crystal  space group  case  functional  remark  result  experiment
ScGa3C3  P63/mmc  -  PBE0  -  theoretical largest spacing between adjacent energy levels near the Fermi level 1.762 eV; theoretical E_LUMO − E_HOMO 1.762 eV  -
ZrO2  P42/nmc  -  r2SCAN+rVV10  -  theoretical largest spacing between adjacent energy levels near the Fermi level 4.567 eV; theoretical E_LUMO − E_HOMO 4.567 eV  band gap = 5.8 eV (tetragonal)
monoclinic AlB2N2P  Cm, #8  -  HSE06 hybrid DFT  -  theoretical largest spacing between adjacent energy levels near the Fermi level 1.578 eV; theoretical E_LUMO − E_HOMO 1.578 eV  -
cubic ordered Ge0.5Si2.5N4  F-43m, #216  -  HSE06 hybrid DFT  -  theoretical largest spacing between adjacent energy levels near the Fermi level 4.836 eV; theoretical E_LUMO − E_HOMO 4.836 eV  -
AlP  Imm2  S substituting for P, under -1% of biaxial strain in the (110) plane, 1 in 16  LAK  -  theoretical largest spacing between adjacent energy levels near the Fermi level 2.172 eV; theoretical E_LUMO − E_HOMO 0.000 eV  undoped AlP (phase not stated): band gap = 2.5 eV (at 0 or 4 K)
orthorhombic GaAl5As6  Pmm2, #25  substitutional Mg impurity at the Al site (MgAl) (site 1 of 3), x_Mg = 20%  DFT (PBE)  -  theoretical largest spacing between adjacent energy levels near the Fermi level 1.019 eV; theoretical E_LUMO − E_HOMO 0.000 eV  -
Y2GeSiO7  Cm  neutral Si vacancy, 55-atom cell  PBE0  doubtful  theoretical largest spacing between adjacent energy levels near the Fermi level 3.810 eV  -
rhombohedral ZnSnO3  R32, #155  neutral vacant O site (VO) (site 1 of 2), 40-atom supercell  HSE06@PBE  -  theoretical largest spacing between adjacent energy levels near the Fermi level 2.578 eV; theoretical E_LUMO − E_HOMO 2.578 eV  ZnSnO3 (phase not stated): band gap = 3.5 eV (1e+20 carriers per cm³)
monoclinic GaAlO3  C2/m  -  optB88-vdW  -  theoretical largest spacing between adjacent energy levels near the Fermi level 3.392 eV; theoretical E_LUMO − E_HOMO 3.392 eV  GaAlO3 (alloy, R-3c): band gap = 6.45 eV (film, XPS energy-loss onset)
θ-Al2O3  -  substitutional Ge impurity at the Al site (GeAl) (4-fold site), x_Ge = 25%  PBE+D3(BJ)  -  theoretical largest spacing between adjacent energy levels near the Fermi level 1.500 eV; theoretical E_LUMO − E_HOMO 0.000 eV  undoped Al2O3 (θ, C2/m): band gap = 7.4 eV
monoclinic HfO2  P21/c, #14  neutral vacant Hf site (VHf), 24-atom supercell  DFT (PBE)  doubtful: the moment doesn't fit the electron count, so bands are partly filled on this k-mesh  theoretical largest spacing between adjacent energy levels near the Fermi level 3.766 eV; theoretical E_LUMO − E_HOMO 0.000 eV  undoped HfO2 (monoclinic, P21/c): band gap = 5.8 eV
orthorhombic ordered In0.5Ga0.5P0.5As0.5  Pmm2, #25  substitutional Zn impurity at the Ga site (ZnGa), doped at 1 in 8, biaxially strained by -1% in the (100) plane (tetragonal {100})  DFT (PBE)  -  theoretical largest spacing between adjacent energy levels near the Fermi level 0.302 eV; theoretical E_LUMO − E_HOMO 0.000 eV  -